{"formula": "In2NiIrMg4", "sg": "P-6m2", "case": "on the lattice of Mg4IrPtIn2", "xc": "vdW-DF3-opt1", "calculated band gap E_g [eV]": 0.00}
{"formula": "SrH2S2", "sg": "P-3m1", "xc": "DFT (LDA)", "cell volume per atom [Å^3/atom]": 20.0}
{"formula": "CuAgS", "sg": "Ima2", "xc": "r2SCAN+D3(BJ)", "calculated direct band gap [eV]": 0.601, "experiment": "CuAgS (room-temperature orthorhombic (beta), Cmc21): band gap 1.25 eV (powder, 300 K, diffuse reflectance)"}
{"formula": "ZrGe4SiN8", "sg": "I-4", "xc": "DFT (r2SCAN)", "cell volume per atom [Å^3/atom]": 11.8}
{"formula": "In2TlNaCl4", "sg": "P2/m", "xc": "PET-OMat-S (machine-learned potential)", "cell volume per atom [Å^3/atom]": 31.5}
{"formula": "WNbV10", "sg": "C2/m", "case": "C2/m order", "xc": "HSEsol", "calculated band gap E_g [eV]": 0.00}
{"formula": "In5RhLu", "sg": "P4/mmm", "xc": "DFT (r2SCAN)", "wavenumber of the lowest-lying optical phonon at the Brillouin zone centre (negative if imaginary) [cm-1]": 61.76, "reflectance at 589 nm [%]": 59.67, "real refractive index (589 nm)": 3.206, "imaginary part of the refractive index at 589 nm": 3.756, "real refractive index (193 nm)": 1.145, "imaginary part of the refractive index at 193 nm": 2.227}
{"formula": "CGeSi3", "sg": "C2/m", "xc": "DFT (r2SCAN)", "cell volume per atom [Å^3/atom]": 16.4}